In2B2Al3P7 (#160) (using the In2B2Al3As7 cell parameters) was studied in r2SCAN, where its calculated min. direct gap equals 0.269 eV. SiCl3 (R-3) (-1.6% biaxial strain in the (0001) plane) was studied in rev-vdW-DF2, where its calculated min. direct gap equals 5.077 eV. Cu2SiSe3 (#9) (under biaxial strain of -2.4% in the (010) plane, other dimensions fixed) was studied in N12-SX, where its calculated min. direct gap equals 1.716 eV. Within HSE06, Ge2ZrF8 (#12) (under uniaxial strain of +1% in the [010] direction) is found to have a calculated min. direct gap of 5.709 eV. SrPdBr6 (R-3) (+2% uniaxial strain along [1-100], other dimensions held) was studied in LDA, where its calculated min. direct gap equals 0.693 eV. C14H10N4O4 (#2) (under uniaxial strain of -2.4% in the [100] direction) was studied in r2SCAN0, where its calculated min. direct gap equals 5.154 eV. Within HSE06+D3, COSe (#160) is found to have a calculated min. direct gap of 5.475 eV, an arithmetic mean of the Voigt and Reuss shear moduli of 2.54 GPa, an E_Hill of 6.40 GPa, an elastic tensor component C11 of 6.71 GPa, an elastic tensor component C12 of 2.59 GPa and an elastic tensor component C13 of 0.71 GPa. the lead titanium oxide PbTi4O9 (#5) (using the PbGe4O9 cell parameters) was studied in GW (G0W0@HSE06), where its calculated min. direct gap equals 5.180 eV. Within MS2, ordered In2CS0.5Se0.5 (#82) is found to have a calculated min. direct gap of 0.628 eV. Within TASK, chalcopyrite MgSiAs2 (I-42d) (+0.75% shear strain between [100] and [001]) is found to have a calculated min. direct gap of 2.130 eV. Measurements on unstrained MgSiAs2 (I-42d) find an optical gap of 1.83 eV (at an unstated temperature). Within HLE17, C18H4F4N4S4 (#2) is found to have a calculated min. direct gap of 1.785 eV. KRhSe2 (R-3m) (-2% uniaxial strain along [0001]) was studied in PBEsol, where its calculated min. direct gap equals 0.886 eV. NaSrTiNbO6 (#216) was studied in LDA, where its calculated min. direct gap equals 1.688 eV. Within TM, ordered MgS0.2Se0.2Te0.6 (#160) (under uniaxial strain of -2.4% in the [1-100] direction) is found to have a calculated min. direct gap of 1.790 eV. Within rVV10, C16H6Cl2N4 (#14) (at 4 gigapascals) is found to have a calculated min. direct gap of 1.394 eV. Rb3TlNa2Li2Te4 (Fmm2) was studied in HSE06, where its calculated min. direct gap equals 2.755 eV and its hole effective mass (harmonic mean over directions) equals 0.958 m_e. Within B1WC, ordered Al0.6In0.4P0.4Sb0.6 (#8) is found to have a calculated min. direct gap of 1.499 eV. α-Zn2V2O7 (C2/c) (at 3 GPa) was studied in HSE06, where its calculated min. direct gap equals 3.997 eV. Al4ZrGeSe10 (Amm2) was studied in HSE06, where its calculated min. direct gap equals 0.698 eV. CdIn2SiO6 (#146) was studied in HSE06, where its calculated min. direct gap equals 2.950 eV. Within AM05, the rubidium sodium zinc sulfide RbNaZnS2 (#15) is found to have a calculated min. direct gap of 2.521 eV. Within r2SCANh, BiOF (R-3m) (+1.5% shear strain between [1-100] and [0001]) is found to have a calculated min. direct gap of 4.434 eV. As measured, unstrained BiOF (P4/nmm) has a band gap of 3.93 eV (powder, diffuse reflectance). Within HSE06, Ni3ZnO7 (R-3) (+2% biaxial strain in the (0001) plane, other dimensions held) is found to have a calculated min. direct gap of 2.510 eV, a strain energy of 10.48 meV/atom and an average in-plane stress (σ_xx + σ_yy)/2 (tensile > 0) of 8.286 GPa. Within PBEsol, the lithium zinc gallium sulfide LiZn2GaS4 (#121) (-1.6% isotropic strain within the (100) plane) is found to have a calculated min. direct gap of 2.523 eV. the cesium lanthanum cadmium telluride CsLaCdTe3 (#63) (+1.5% axial strain along [100] at fixed cross-section) was studied in B3LYP, where its calculated min. direct gap equals 2.861 eV. ordered GeS0.5Se0.5 (#31) (-0.8% isotropic strain within the (010) plane) was studied in HSE06@PBE, where its calculated min. direct gap equals 1.471 eV. In the lab, unstrained GeS0.5Se0.5 (alloy, Pnma) shows a smallest direct gap of 1.38 eV (polarised absorption and photoreflectance). stannite-type Cu2ZnSiTe4 (+1.5% isotropic strain within the (110) plane) was studied in GW (G0W0@r2SCAN), where its calculated min. direct gap equals 0.876 eV. Experiment gives unstrained Cu2ZnSiTe4 (tetragonal, I-42m) a band gap of 1.47 eV. Na2CdSiS4 (#121) was studied in LC-ωPBE, where its calculated min. direct gap equals 8.732 eV. Within HSE06, Cs2PtCl4IBr (#107) is found to have a calculated min. direct gap of 2.377 eV. Within PBE0, selenium dioxide (SeO2) (#26) (-0.75% isotropic strain within the (100) plane) is found to have a calculated min. direct gap of 6.208 eV and a median energy of optical excitations of 9.477 eV. Within rVV10, C6H22F4N2Sn (#2) is found to have a calculated min. direct gap of 4.787 eV. Within mTASK, Sr2BiSbO2Te3 (#8) is found to have a calculated min. direct gap of 1.586 eV.